Calculated properties

trigonal AsP [P3m1, no. 156], two-dimensional structure, 4-layer stack by HISS -> theoretical smallest direct gap 1.657 eV [expt.: bulk AsP (alloy, Cmce): band gap 0.23 eV (FTIR absorption)]
tetragonal AgMoPt₂ [P4/mmm, no. 123], neutral vacant silver site (Va_{Ag}), 32 atoms per supercell by r2SCAN+SOC -> density of states within about 0.4 eV of the Fermi level 0.587 states/eV per atom
orthorhombic Al₆CuPt₂ [Immm, no. 71] by DFT-r2SCAN -> lattice constant a 4.140 Å, lattice constant b 5.850 Å, lattice constant c 12.43 Å
tetragonal Ag₂RhZn₅ [I4/mmm, no. 139] by DFT-HSE06 -> theoretical band gap 0.00 eV
rhombohedral Co₃NiPt₃ [R3m, no. 160] by EAM (force field) -> lowest optical phonon at the zone centre (negative if imaginary) 38.50 cm⁻¹
monoclinic AgInTe₃Zr [P2₁/m, no. 11], (010) face, film thickness 4.1 Å by DFT-PBEsol -> theoretical band gap 0.98 eV
GaAl5P6 [R3], Pb substituting for Al (site 2 of 3), 1 in 20 by DFT-PBEsol (remark: doubtful: the k-mesh, or the interpolation on it, may be too coarse) -> net spin moment of the cell 0.258 μB, largest spin moment on one atom 0.028 μB
Pb2HgSnTe4 [P2/m] by r2SCAN-L -> density of states within about 0.4 eV of the Fermi level 0.300 states/eV per atom
triclinic SnTe₄W [P1, no. 1] by DFT-HSE06 -> density of states within about 0.4 eV of the Fermi level 0.440 states/eV per atom
tetragonal aluminum monoxycarbide [P4̄m2, no. 115], neutral vacant carbon site (Va_{C}), 32-site supercell, all Δμ = 0 relative to the elemental phases by PBEsol+D3 (remark: doubtful: it includes the strain energy of another functional's geometry) -> defect formation energy 2.28 eV
monoclinic Fe₂Ni₃Pt₅ [C2/m, no. 12] by PET-OMat-S (machine-learned potential) -> elastic Debye temperature 362.6 K
Co₃Ru₂, (001)-oriented slab, approx. thickness: 13 Å, orientation: {110} (parent cubic basis), substitution: Ir for outermost Ru by DFT (LDA) -> density of states within about 0.2 eV of the Fermi level 1.629 states/eV per atom, spin polarisation near the Fermi level -13.55 %, largest spin moment on one atom 1.221 μB